Computed values

According to HSE06+D3(BJ), monoclinic Mo2S3Se3Ta (space group Cm, #8) has a computed band gap of 0.0 eV.
At the PBEsol level, Na2CuSbS4 (space group Amm2) (remark: doubtful: it relaxed to a cell whose proportions differ from the given one's by over 8%) shows a density of states within about 0.4 eV of the Fermi energy of 0.559 states/eV per atom and an E − E(I-42m ordering) of 118.7 meV atom⁻¹.
Experiment gives C6H14O5 (C2) at ambient pressure a volume of 7.92 Å³/atom (296 K, diffraction). At the PET-OMat-S+D3(BJ) (machine-learned potential) level, monoclinic C6H14O5 (space group C2, #5) (under 3 GPa) shows a mean atomic volume of 7 Å³ per atom.
According to MACE-MPA-0 (machine-learned potential), Sr2Cu2ZnO2S2 (space group I4/mmm) has an E_form of -1.5 eV atom⁻¹.
According to optB88-vdW, tetragonal AgCsO (space group I4/mmm, #139) has a computed direct band gap of 1.519 eV.
At the r2SCAN level, VMoNi8 (space group Pmmm) shows a computed band gap of 0.0 eV.
At the HSE06 level, rhombohedral Ni3Te4 (space group R-3m, #166) (under 20 GPa) shows a density of states within about 0.2 eV of the Fermi energy of 0.481 states/eV per atom.
At the r2SCAN level, orthorhombic AlTi6W5 (space group Immm, #71) shows a density of states within about 0.4 eV of the Fermi energy of 1.074 states/eV per atom.
At the r2SCAN+D4 level, monoclinic CdLi4N2 (space group C2/m, #12) ((0001)-plane biaxial strain: -2.4%) shows an absorption edge at α = 10 μm⁻¹ of 2.220 eV, a reflectance at 589 nm of 29.10 %, a refractive index at a wavelength of 589 nm of 3.317, a refractive index at a wavelength of 193 nm of 1.391 and an optical constant k at λ = 193 nm of 1.191.
As measured, SrAg5 (P6/mmm) has a volume of 21.47 Å³/atom (diffraction). At the MS-PBEl level, SrAg5 (space group F-43m) shows a mean atomic volume of 21 Å³ per atom.
According to PBEsol, NaInHfF6 (space group P312) (+1% biaxial strain in the (10-10) plane) has a computed band gap of 4.2 eV.
At the LDA level, GaVSe4 (space group Pnc2) (remark: doubtful: it includes the strain energy of another functional's geometry) shows an E_form of -0.4 eV atom⁻¹.
According to r2SCAN, tetragonal Hg3Pb3S2Te4 (space group P4mm, #99) has a reflectance at 589 nm of 55.37 %, a refractive index at a wavelength of 193 nm of 1.128 and an optical constant k at λ = 193 nm of 1.485.
According to r2SCAN, monoclinic GaLaSeTe (space group Pm, #6) has a computed direct band gap of 1.125 eV.
At the PET-OMat-S (machine-learned potential) level, MgZn5STe3Se2 (space group Pm) shows an E_form of -0.7 eV atom⁻¹.
According to rev-vdW-DF2, SiS2-type BeBr2 has an effective mass of electrons of 0.33 m_e.
According to rev-vdW-DF2, 1T-Te2Zr (uniaxially strained by +0.8% along [1-100]) has a mean atomic volume of 30 Å³ per atom.
Experimentally, unstrained CsPbBr3 (orthorhombic, Pnma) has a density of 4.86 g/cm³. According to HSE06, CsPbBr3 (space group Cmcm) (+1% uniaxial strain along [100]) has a unit-cell parameter a of 4.579 angstrom, a lattice parameter b of 15.26 angstrom, a lattice constant c of 11.47 angstrom, a ρ_calc of 4.806 g/cc, a nearest-neighbor distance averaged over all atoms of 3.165 angstrom and a shortest Pb–neighbor distance in the first coordination shell of 3.016 angstrom.
According to LDA, monoclinic GaLi2MnSe4 (space group P2/m, #10) (ferromagnetic (010) sheets with alternating magnetization) has a magnetic moment per atom of 0.0 Bohr magnetons per atom.
At the LDA level, Ti3NbAl2N2 (space group P3m1) shows a computed band gap of 0.0 eV.
At the SCAN level, LaPtSbO6 (space group P312) (-0.8% biaxial strain in the (10-10) plane) shows a computed direct band gap of 3.025 eV.
At the PBEsol level, GaInPAs (space group P2221) shows an E − E(Pmm2 ordering) of -0.106 meV atom⁻¹.
At the PET-OMAD-S (machine-learned potential) level, cubic GaSb shows a mean atomic volume of 29 Å³ per atom.
According to PET-OMat-S (machine-learned potential), tetragonal AuFeGa2Rh4 (space group P4/mmm, #123) (remark: doubtful: it relaxed to a cell whose proportions differ from the given one's by over 8%) has a Voigt–Reuss–Hill shear modulus of 53.05 GPa, a Young's modulus (Voigt–Reuss–Hill average) of 145.3 GPa, a C11 of 270.8 GPa, a C12 of 110.8 GPa, a C13 of 175.7 GPa and a C33 of 212.8 GPa.
At the PBEsol+SOC level, trigonal Se8Sn3V (space group P-3m1, #164) shows a magnetic moment per atom of 0.1 Bohr magnetons per atom.
At the PBEsol level, rhombohedral RhTi2V3 (space group R-3m, #166) shows a density of states within about 0.2 eV of the Fermi energy of 0.670 states/eV per atom, a Voigt–Reuss–Hill shear modulus of 70.53 GPa, a Young's modulus (Voigt–Reuss–Hill average) of 188.1 GPa, a C11 of 262.5 GPa, a C12 of 128.3 GPa and a C13 of 154.5 GPa.
At the HSE06 level, monoclinic AgCuO3Sb (space group Pc, #7) shows a mean atomic volume of 14 Å³ per atom.
In experiments on Rh3Te2 (Cmcm), the volume is 17.70 Å³/atom (diffraction). At the LDA level, rhombohedral Rh3Te2 (space group R32, #155) shows a mean atomic volume of 19 Å³ per atom.
According to r2SCAN, cubic Ni3Se4 (space group Fd-3m, #227) has a density of states within about 0.4 eV of the Fermi energy of 0.604 states/eV per atom, a Voigt–Reuss–Hill shear modulus of 38.05 GPa, a Young's modulus (Voigt–Reuss–Hill average) of 101.8 GPa, a C11 of 154.7 GPa, a C12 of 80.09 GPa and a C44 of 38.54 GPa.
At the r2SCAN level, monoclinic Co3FePt (space group P2_1/m, #11) (under 8 GPa) shows a density of states within about 0.2 eV of the Fermi energy of 0.717 states/eV per atom, a spin polarization near E_F of -57.07 % and a maximum local spin moment of 3.046 Bohr magnetons.
At the MACE-MPA-0 (machine-learned potential) level, Mn2Fe3Co2 (space group Cm) shows a mean atomic volume of 11 Å³ per atom.
At the PET-OMAD-S (machine-learned potential) level, rhombohedral Al2Mg3S6 (space group R3, #146) shows an E_form of -1.2 eV atom⁻¹.